With DFT-HSE06, we obtain for Al4AsSb3 [I-42m] a calculated largest energy gap near the Fermi level of 1.664 eV and a calculated energy gap between occupied and unoccupied states of 1.664 eV.
Calculations on LaS2 [Pnma] with GW (G0W0 from r²SCAN) yield a calculated largest energy gap near the Fermi level of 1.279 eV and a calculated energy gap between occupied and unoccupied states of 1.279 eV.
With MS-PBEl, we obtain for Cu2ZnSnS4 [I-42m] a calculated largest energy gap near the Fermi level of 0.245 eV and a calculated energy gap between occupied and unoccupied states of 0.245 eV.
Calculations on LaInF6 [Fm-3m] with DFT-PBEsol yield a calculated largest energy gap near the Fermi level of 6.109 eV and a calculated energy gap between occupied and unoccupied states of 6.109 eV.
Calculations on Mn substituting for Mg in post-perovskite MgGeO3 [Cmcm] (1 in 6) with DFT-HSE06 yield a calculated largest energy gap near the Fermi level of 3.275 eV, a calculated energy gap between occupied and unoccupied states of 3.275 eV, a net μ_spin per cell of 5 μ_B and a largest on-site spin moment of 4.574 μ_B. In the lab, undoped MgGeO3 (Pbca) shows an optical gap of 5.68 eV (polycrystal, 295 K, diffuse reflectance).
With DFT-HSE06, we obtain for Sn substituting for In in Li2InGaS4 [I-4] (1 in 4) (remark: doubtful: the run may have ended in a false, metastable or unconverged electronic or spin state) a calculated largest energy gap near the Fermi level of 2.053 eV, a calculated energy gap between occupied and unoccupied states of 0.000 eV, a net μ_spin per cell of 0.500 μ_B and a largest on-site spin moment of 0.099 μ_B.
Calculations on a neutral H interstitial (H(i)) in CsNbP2O8 [C2/m] (36-atom cell) with DFT-PBEsol (remark: doubtful) yield a calculated largest energy gap near the Fermi level of 2.903 eV.
With GW (G0W0 from r²SCAN), we obtain for SiSSe [C2/m] a calculated largest energy gap near the Fermi level of 4.207 eV and a calculated energy gap between occupied and unoccupied states of 4.207 eV.